First-principles data

At the LDA+SOC level, a sheet of Pt3S3TeSe2 (remark: doubtful: it includes the strain energy of another functional's geometry) shows a ΔHf of -0.32 eV/atom.

According to SevenNet-l3i5 (machine-learned potential), the (112̄0) facet of TaNbCP (space group P6̄m2, hexagonal) (film thickness 6.1 Å) (remark: doubtful: the cells may differ in a second way, such as a distortion that only some of them made, so their differences needn't come from the stated change) has a surface energy σ of 0.72 J/m2.

At the vdW-DF level, the (010) surface of SnSi3CGe3 (space group Cm) (11.4 Å film) shows a work function of 4.22 eV.

According to GGA-PBE, a neutral O vacancy in NaInOS (space group Pmm2) (32-atom cell) has an average nearest-neighbor outward relaxation at the defect site of 0.082 angstrom and a maximum host-atom displacement Δr_max of 0.324 angstrom.

At the r2SCAN+D3(BJ) level, TaWMoS₆ (space group Cm, monoclinic) shows a mean interlayer distance of 6.053 angstrom.

According to PET-OMat-S (machine-learned potential), Bi substituting for Sb in AuSb2 (space group Pa-3) (1 in 16) has a ΔE_sub of 0.04 eV.

According to GGA-PBE, Se(N) in HfZrCN (space group P3m1, trigonal) (1 in every 9 substituted) (remark: doubtful: it includes the strain energy of another functional's geometry) has a ΔE_sub of 3.36 eV.

According to GGA-PBE, Se(N) (next to 3 Sc and 3 Y) in YScAlN₃ (space group P3m1, trigonal) (x_Se = 8.33%) has an a-axis lattice constant of 3.257 angstrom, a c-axis lattice parameter of 7.972 angstrom, a mean dopant–neighbour distance over the 6 closest atoms of 2.525 angstrom and a volume change per atom of 5.635 %.

At the GGA-PBE level, La₂ScAlO₆ (space group R3̄, rhombohedral) shows an εs of 38.4.

According to GGA-PBE, HfTiSi₂ (space group P2₁/m, monoclinic) has an a-axis lattice constant of 5.148 angstrom, a lattice parameter b of 3.719 angstrom, a c-axis lattice parameter of 6.760 angstrom, a density ρ of 7.250 g/cm3, a mean nearest-neighbour distance of 2.541 angstrom and a lattice parameter β (conventional cell) of 90.95 deg.

According to GGA-PBEsol, W(Ta) in Ta₂O₅ (space group Cmmm, orthorhombic) (1 in every 8 substituted) has an a-axis lattice constant of 3.830 angstrom, a lattice parameter b of 12.99 angstrom, a c-axis lattice parameter of 3.852 angstrom, a mean dopant–neighbour distance over the 6 closest atoms of 1.942 angstrom and a volume change per atom of -0.622 %.

At the PW91 level, TaS (space group P-6m2) shows an electronic density of states near the Fermi level (within about 0.2 eV) of 0.623 states/eV per atom and an avg. Fermi velocity vF of 6.297 10⁵ m/s.

According to GGA-PBEsol, a neutral Sb-on-Sc antisite in half-Heusler ScNiSb (space group F-43m) (48-atom cell, from the pure elements) has a ΔEf of 3.22 eV.

According to rev-vdW-DF2, an isolated sheet of Ge₂SSe (space group Pmc2₁, orthorhombic) (2 monolayers) (remark: doubtful) has a CBM depth below vacuum of 3.64 eV.

At the r2SCAN+D3(BJ) level, Bi substituting for Te in WHfSe2Te2 (space group P-6m2) (1 in 8) (remark: doubtful: the cell's symmetry or starting geometry may have kept it from a lower structure) shows an a-axis lattice constant of 3.402 angstrom, a c-axis lattice parameter of 14.38 angstrom, a mean dopant–neighbour distance over the 3 closest atoms of 3.090 angstrom and a volume change per atom of -3.038 %.

At the GGA-PBE level, γ-Ni shows a net spin moment of 0.61 Bohr magnetons per atom. In the lab, Ni (Fm-3m) shows a saturation moment per atom of 0.616 μB (near 0 K).

At the GGA-PBEsol level, the (112̄0) facet of SrCaO₂ (space group P6̄m2, hexagonal) (film thickness 3.4 Å) shows a mean nearest-neighbour distance of 2.229 angstrom, a z_max − z_min of the slab's atomic positions of 1.934 angstrom and a shortest interatomic distance of 2.195 angstrom.

At the rev-vdW-DF2 level, an isolated sheet of GeSb₂SeTe₃ (space group R3m, rhombohedral) (1-layer-thick film) shows a ΔHf of -0.11 eV/atom.

According to LDA, the (001) facet of PdTeSe (space group C2/m, monoclinic) (film thickness 11.5 Å) has an electronic density of states near the Fermi level (within about 0.2 eV) of 0.537 states/eV per atom.

According to r²SCAN, Cl(B) (site 1 of 2) in TaNbB₂ (space group Amm2, orthorhombic) (x_Cl = 12.5%) has an electronic density of states near the Fermi level (within about 0.4 eV) of 0.364 states/eV per atom.

According to GGA-PBE, the (11-20) surface of LiBiO3 (space group R-3c) (10.8 Å film) has a CBM depth below vacuum of 7.36 eV.

At the rSCAN level, V(Sb)⁰ (site 2 of 2) in Al₂Ga₂AsPSb₂ (space group Pm, monoclinic) (32-atom supercell, referenced to the pure elements) (remark: doubtful: it includes the strain energy of another functional's geometry) shows a ΔEf of 2.84 eV.

At the GGA-PBEsol level, ScInGa₂Al₄P₈ (space group Pm, monoclinic) shows an electron effective mass of 0.60 mₑ.

According to GGA-PBEsol, the (112̄0) facet of Ag (space group R3̄m, rhombohedral) (film thickness 7.1 Å) has a work function of 4.31 eV. As measured, Ag (Fm-3m) has a work function of 4.35 eV (UPS).